First-principles data

[LDA] B1 KI, fixed RbI cell: theoretical minimum direct band gap = 3.563 eV; vs experiment: unstrained KI (Fm-3m): band gap = 6.17 eV
[HSE06@PBE] BaBr2 in Pnma, on the lattice of BaCl2: theoretical minimum direct band gap = 4.965 eV
[GW (G₀W₀@PBE)] HAlO2 in Pmn21, +1.5% biaxial strain in the (001) plane: theoretical minimum direct band gap = 8.484 eV
[PBE0] trigonal ordered Ga0.25Al0.75N in No. 156: theoretical minimum direct band gap = 5.431 eV; vs experiment: Ga0.25Al0.75N (alloy, wurtzite, P63mc): band gap = 5.25 eV (film, 300 K, deep-UV photoluminescence)
[GW (G₀W₀@PBE)] MgZnO2 in P-6m2, +2% biaxial strain in the (0001) plane: theoretical minimum direct band gap = 3.702 eV; vs experiment: MgZnO2 (alloy, P63mc): band gap = 4.5 eV (film)
[GW (G₀W₀@PBE)] rocksalt BaSe, uniaxial strain ε = -1% along [111]: theoretical minimum direct band gap = 3.255 eV; vs experiment: unstrained BaSe (NaCl type, Fm-3m): smallest direct gap = 3.66 eV (single crystal, 2 K, direct gap at X point)
[GW (G₀W₀@PBE)] rocksalt ZnO in No. 225: theoretical minimum direct band gap = 3.422 eV; vs experiment: ZnO (P63mc): band gap = 3.2 eV (300 K)
[GW (G₀W₀@PBEsol)] rock-salt SrS in Fm-3m: theoretical minimum direct band gap = 4.466 eV; vs experiment: smallest direct gap = 4.83 eV (NaCl structure, 2 K, at X)
[GW (G₀W₀@PBE)] MgZn2O3 in I-4m2: theoretical minimum direct band gap = 2.968 eV; vs experiment: MgZn2O3 (alloy, P63mc): band gap = 3.99 eV (film, optical transmission)
[PBEsol] zinc-blende CdS in F-43m: theoretical minimum direct band gap = 0.971 eV; vs experiment: band gap = 2.5 eV (cubic, 298 K)
[HSE06] wurtzite InP in No. 186: theoretical minimum direct band gap = 1.563 eV; vs experiment: InP (P63mc): band gap = 1.42 eV (nanostructure, 300 K, photoluminescence)
[B3PW91] zinc-blende CdTe in F-43m, +1% biaxial strain in the (001) plane: theoretical minimum direct band gap = 1.786 eV; vs experiment: unstrained CdTe (sphalerite, F-43m): band gap = 1.5 eV (at Γ)